DFT results

- 1T-platinum ditelluride: PET-MAD-S 1.6 (machine-learned potential) (remark: doubtful: it relaxed to a cell whose proportions differ from the given one's by over 8%) formation energy per atom -0.5 eV atom⁻¹; vs expt.: formation enthalpy = -81 kJ/mol, or -0.28 eV/atom (powder, 298.15 K, calorimetry)
- Bi1 I6 Sb1 in P312, #149, two-dimensional structure, 1 ML: DFT-LDA (remark: doubtful: it includes the strain energy of another functional's geometry) formation energy per atom -0.7 eV atom⁻¹
- Ga3AlN4 (gallium aluminum nitride) in P3m1, #156, (11-20) facet, 7.9-Å-thick slab: PBE0@PBE VBM depth below vacuum 7.0 eV
- H6 Na1 P1 in R-3m, #166: PET-OMat-S (machine-learned potential) volume 9 A^3/atom
- elemental iron(111) surface in Fm-3m, #225, 9.8-Å-thick slab: GGA-PBEsol (remark: doubtful) DOS near E_F (about ±0.2 eV) 1.783 states/eV per atom
- In8Se5S3 in Pm, neutral S vacancy (site 3 of 3), 32-atom cell: PBE+D3(BJ) average nearest-neighbor outward relaxation at the defect site -0.221 angstrom, maximum displacement of a host atom from its unrelaxed position 0.409 angstrom
- PdNiSi2 (palladium nickel silicide) in Pmc21, #26: GGA-PBE DOS near E_F (about ±0.4 eV) 0.287 states/eV per atom
- SnGe3 in R3m, (11-20) surface, 4.2 Å film, hydrogen-capped: r2SCAN+rVV10 VBM depth below vacuum 5.1 eV
- WMo2ReSe8 (tungsten molybdenum rhenium selenide) in Pmm2, #25: DFT-LDA theoretical band gap 0.0 eV
- Zr2Rh2BiSb in R3m: GGA-PBE length of lattice vector a 4.510 angstrom, unit-cell parameter c 22.16 angstrom
- Ba2PtAuAs2 (barium platinum gold arsenide) in P-6m2, #187, neutral gold on the platinum site (Au_{Pt}), vs. pure elements, 24 atoms/cell: BLYP (remark: doubtful: it includes the strain energy of another functional's geometry) formation energy E_f 0.5 eV
- strontium boride(110) surface in Pm-3m, #221, 5.9-Å-thick slab: GGA-PBE work function 4.8 eV; vs expt.: SrB6 (Pm-3m): work function = 2.67 eV (Richardson constant 0.14 A/cm2K2)
- CuZnS2 in P3m1, Ag substituting for Cu, under +2% of biaxial strain in the (0001) plane, 1 in 9: GGA-PBEsol energy of substitution 0.5 eV
- chalcopyrite CuInSe2 in I-42d, (110) surface, 4.2 Å film: MACE-MPA-0 (machine-learned potential) surface energy σ 0.3 J m⁻²
- Nb1 S3 Se1 W1, substitutional chlorine on the selenium site (Cl_{Se}) in a sheet, doped with 16.7% chlorine: GFN1-xTB (tight binding) DOS near E_F (about ±0.4 eV) 0.481 states/eV per atom
- S1 Se3 Sn2 in P-3m1, #164, substitutional niobium on the tin site (Nb_{Sn}) (next to 6 Se), doped with 25% niobium: HSE03 (remark: doubtful) total spin moment m_s of the cell 0.120 μB, maximum spin magnetic moment on a single atom 0.121 μB
- Al8 Au1 Co2 Cu1 Mn4 in Fmmm, #69: GGA-PBEsol formation energy per atom -0.3 eV atom⁻¹
- In5GaP6 (indium gallium phosphide) in P-4m2, #115, neutral missing indium atom (V_{In}) (site 3 of 3), vs. pure elements, 24 atoms/cell: GGA-PBEsol formation energy E_f 4.3 eV
- NbRu3 in P4/mmm, Ni substituting for Ru (site 2 of 2), under -1.6% of biaxial strain in the (001) plane, 1 in 24: GGA-PBEsol DOS near E_F (about ±0.4 eV) 1.033 states/eV per atom
- Hf1 S1 Se1 in P3m1, #156, two-dimensional structure, 3 layers thick: HSE06@PBE theoretical band gap 1.4 eV
- hexagonal Mn3Sn: revTPSS DOS near E_F (about ±0.4 eV) 0.924 states/eV per atom, spin polarization near the Fermi level -40.01 %, maximum spin magnetic moment on a single atom 3.369 μB; vs expt.: ordered moment = 3 μB (hexagonal, AB-stacked breathing kagome, for Mn, neutron diffraction)
- InGa3Sb4 (indium gallium antimonide) in P-43m, #215: PET-MAD-S 1.6 (machine-learned potential) G_VRH 25.72 GPa, E_VRH 64.95 GPa, maximum zone-centre vibrational frequency of the computational cell 209.9 1/cm, ΔE_mix vs. F-43m InSb and F-43m GaSb 16.86 meV atom⁻¹, Hill-averaged Poisson ratio 0.263, empirically predicted hardness H_V 3.884 GPa
- KInS2 (potassium indium sulfide) in R-3m, #166, (11-20) facet, 7.8-Å-thick slab: GGA-PBEsol electron affinity χ 2.8 eV
- Ga2 N1 P1 in P3m1, #156, substitutional sulfur on the phosphorus site (S_{P}), 1 in every 9 substituted: DFT-LDA DOS near E_F (about ±0.4 eV) 0.062 states/eV per atom
- Ru-Cu-Al compound RuCuAl4 in I422, #97, (100) facet, 9.0-Å-thick slab: vdW-DF-cx (remark: doubtful: it includes the strain energy of another functional's geometry) surface energy σ 1.9 J m⁻²
- As2 Ba2 O8 Pb1 in P1, #1: SevenNet-0 (machine-learned potential) G_VRH 18.98 GPa, E_VRH 48.19 GPa, maximum zone-centre vibrational frequency of the computational cell 816.0 1/cm, ΔE_mix vs. C2 Pb3As2O8 and C2 Ba3As2O8 1.9 meV atom⁻¹, Hill-averaged Poisson ratio 0.270, isotropic aggregate V_P 3.238 km s⁻¹
- TaNbTe4Se4 in P2: GGA-PBEsol formation energy per atom -0.4 eV atom⁻¹
- C3 Ge2 Si4 Sn1(11-20) surface in P3m1, #156, 6.9-Å-thick slab: PBE+D3(BJ) (remark: doubtful) DOS near E_F (about ±0.2 eV) 0.156 states/eV per atom
- Ga-Al compound GaAl2 in Immm, #71, (001) facet, 4.3-Å-thick slab: r2SCAN meta-GGA DOS near E_F (about ±0.2 eV) 0.401 states/eV per atom
- Cs4Tl3InI8 (cesium thallium indium iodide) in P-3m1, #164: PET-OMAD-S (machine-learned potential) bulk modulus K 12 GPa
- HfZrTi2O8 (hafnium zirconium titanium oxide) in C222, #21: GGA-PBEsol (remark: doubtful) hole effective mass (harmonic mean over directions) 2.592 m_e
- Pt-In compound Pt3In7 in Im-3m, #229: r2SCAN meta-GGA (remark: doubtful) DOS near E_F (about ±0.4 eV) 0.233 states/eV per atom